Calculated properties

3C-SiC in F-43m, (110) surface, 9.3 Å film, hydrogen-capped; PBEsol; calculated minimum vertical band gap: 1.911 eV; vs expt.: bulk SiC (cubic, F-43m): smallest direct gap 6.0 eV (300 K)
Ga3PAs2 in P63mc, No. 186, (10-10) surface, 10.2 Å film; PBE+D3 (remark: doubtful: it includes the strain energy of another functional's geometry); specific surface energy: 0.72 J/m2
MnP-type PtSi, (010) surface, 3.6 Å film; PBE; specific surface energy: 1.24 J/m2
α-SnO in P4/nmm, sheet, 2 layers; LDA; EA: 3.77 eV; vs expt.: SnO (P4/nmm): electron affinity 3.8 eV (printed film about 4 nm thick, UPS)
kawazulite (Bi2Te2Se), two-dimensional crystal, 1 layer; PBE+D3(BJ); ionization potential (IP): 5.37 eV
WMoTe4 in Cm, No. 8, two-dimensional crystal, 3 layers; r2SCAN+D3(BJ); mean distance to the closest neighbouring atom: 2.719 angstrom; vertical distance between the top and bottom atoms: 17.79 angstrom; avg. interlayer spacing: 7.100 angstrom
TaNbN2 in P-6m2, No. 187, (11-20) surface, 7.3 Å film; LDA (remark: doubtful: it includes the strain energy of another functional's geometry); specific surface energy: 3.76 J/m2
In3NPAs in P3m1, No. 156, (11-20) surface, 4.0 Å film; r²SCAN; EA: 3.72 eV
α-cristobalite SiO2 in P43212; PBE+D3; calculated minimum vertical band gap: 5.731 eV; vs expt.: SiO2 (P42/mnm): optical gap 8.75 eV (single crystal, 290 K, optical absorption threshold)
Ga2AlP3 in Imm2, No. 44, (100) surface, 5.8 Å film; PBE; ionization potential (IP): 5.45 eV
AlGaN2 in Pca21, No. 29, (100) surface, 8.2 Å film; HSE06@PBE; ionization potential (IP): 6.50 eV
SnSiO4 in I41md, No. 109; MACE-MPA-0+D3(BJ) (machine-learned potential); G_Hill: 89.93 GPa; Young's modulus (Voigt–Reuss–Hill average): 237.3 GPa; highest phonon frequency at q = 0 for the cell used in the calculation: 865.5 cm⁻¹; Voigt-Reuss-Hill Poisson ratio ν_VRH: 0.320; polycrystalline longitudinal elastic wave velocity vl: 7.674 km s⁻¹; polycrystalline transverse sound velocity: 3.952 km s⁻¹
HfTaC2 in P4/mmm, (110) surface, 6.8 Å film; LDA; work function φ: 3.66 eV
rhombohedral SbI3, two-dimensional crystal, 2 layers; LDA; CBM effective mass: 0.38 mₑ
GeSi2C2Sn in I-4m2, (100) surface, 3.5 Å film; r²SCAN; EA: 3.65 eV
TiNbSi4 in Amm2, No. 38, (010) surface, 3.5 Å film; PBE; work function φ: 4.75 eV